{"compound": "SnO", "space_group": "Pmn21", "system": "sheet, 1 layer", "method": "rev-vdW-DF2", "EA [eV]": 3.01, "observed": "SnO (P4/nmm): electron affinity 3.8 eV (printed film about 4 nm thick, UPS)"}
{"compound": "Ga2GeSiO7", "space_group": "Cm, #8", "system": "(010) face, film thickness 12.4 Å", "method": "HSE06@PBE", "EA [eV]": 4.44}
{"compound": "SnF4", "space_group": "I4/mmm, #139", "system": "2D slab, 2 monolayers", "method": "PBE+D3(BJ)", "VBM depth below vacuum [eV]": 10.65}
{"compound": "Ag3Cu5O4", "space_group": "P2/m, #10", "system": "V(Cu) (q = 0) (8-fold site), vs. pure elements, 24 atoms/cell", "method": "PBE", "formation energy E_f [eV]": 0.81}
{"compound": "ordered Zr0.5Ti0.5O2", "space_group": "P2/c, #13", "method": "PET-OMat-S+D3(BJ) (machine-learned potential)", "volume [Å³/atom]": 12.9}
{"compound": "CoB", "space_group": "Pnma, #62", "system": "(100) face, film thickness 10.2 Å", "method": "PBEsol", "E_vac − EF [eV]": 4.42}
{"compound": "γ-InSe", "system": "2D slab, 1L", "method": "HSE06@PBE", "EA [eV]": 4.13, "observed": "InSe (layered, R3m): electron affinity 4.45 eV (few layers)"}
{"compound": "VReB4", "space_group": "P-6m2", "system": "(11-20) surface, 4.3 Å film", "method": "PBEsol", "electronic density of states near the Fermi level (within about 0.2 eV) [states/eV per atom]": 0.645}